SnCu (space group R-3m, No. 166) | LDA | volume 17.5 Å³/atom; vs experimental value: SnCu (P63/mmc): volume = 19.33 Å³/atom (diffraction)
HfCu5Al (space group P4/mmm, No. 123) | PBEsol (remark: without LO-TO splitting) | top optical phonon 324 cm-1
Ba2Sn3O8 (space group C2/m, No. 12), -1.5% biaxial strain in the (001) plane | r²SCAN+D3(BJ)-ATM | energy relative to the unstrained cell 3.095 meV/atom | mean in-plane stress, positive in tension -2.078 GPa
TaNbAs4 (space group Cm), +3% uniaxial strain along [001] | HISS+SOC | energy relative to the unstrained cell 13.43 meV/atom | uniaxial stress, positive in tension 7.942 GPa
CsLi2BiBr6 (space group R-3, No. 148), -1% biaxial strain in the (10-10) plane | HSE03 | calculated smallest direct gap 4.090 eV
FrInTe2 (space group P63/mmc, No. 194) | PET-MAD-S 1.6 (machine-learned potential) (remark: without LO-TO splitting) | top optical phonon 152 cm-1
Sc3LiAl2 (space group P4/mmm, No. 123) | PET-MAD-S 1.6 (machine-learned potential) | volume 20.2 Å³/atom
Ti2MoAlC2 (space group P3m1, No. 156) | r2SCAN | volume 12.5 Å³/atom
Sr2PdPtO6 (space group P312) | LDA | hole mass (harmonic mean over directions) 2.382 m_e
Mn3Co4Ge2 (space group P-3m1, No. 164) | r2SCAN | bulk modulus 139 GPa
Ag5Si (space group P-62m, No. 189) | PBEsol | resistivity times mean free path, ρλ (along c) 9.340 10⁻¹⁶ Ω m²
RbGaSbH (space group P3m1, No. 156) | PBEsol | calculated smallest direct gap 0.707 eV
TaNb2Mo5 (space group I4/mmm, No. 139) | PBEsol | density of states within about 0.2 eV of the Fermi level 0.529 states/eV per atom
Y2CN2O2 (space group P-3m1, No. 164) | HSE06 | calculated smallest direct gap 5.145 eV
CaV2O6 (space group C2/m, No. 12), +1% uniaxial strain along [001] | r2SCAN | volume 14.2 Å³/atom
CdO (space group P3m1, No. 156) | r2SCAN | volume 16.3 Å³/atom; vs experimental value: CdO (Fm-3m): volume = 12.95 Å³/atom (diffraction)
Li2HgSnSeTe3 (space group Cm, No. 8) | PBEsol (remark: without LO-TO splitting) | top optical phonon 371 cm-1
ordered In0.75Al0.25N (space group R3m, No. 160) | PBEsol | volume 14.2 Å³/atom
CaNi2Ga (space group P63/mmc, No. 194) | LDA | energy of formation -0.42 eV/atom
CaPtCu4 (space group P-6m2) | PET-OMAD-S (machine-learned potential) | shear modulus (Hill average) 49.50 GPa | Young's modulus (Hill average) 129.8 GPa | elastic constant C11 164.6 GPa | elastic constant C12 76.67 GPa | elastic constant C13 82.60 GPa | elastic constant C33 230.3 GPa
ordered Mg0.2Cd0.8Se (space group R3m, No. 160) | TM | calculated band gap 1.01 eV
VNi2Al3 (space group P4/mmm, No. 123) | r2SCAN | density of states within about 0.2 eV of the Fermi level 0.426 states/eV per atom | Drude plasma energy (mean over directions) 4.282 eV | Drude plasma energy (in the basal plane) 4.115 eV | Drude plasma energy (along c) 4.598 eV | resistivity times mean free path, ρλ (mean over directions) 13.33 10⁻¹⁶ Ω m² | resistivity times mean free path, ρλ (in the basal plane) 13.92 10⁻¹⁶ Ω m²
MgTiRhTl (space group F-43m, No. 216) | PBEsol (remark: doubtful) | static permittivity 44.9
CaSc2ZrO6 (space group R-3, No. 148) | r2SCAN | energy of formation -3.62 eV/atom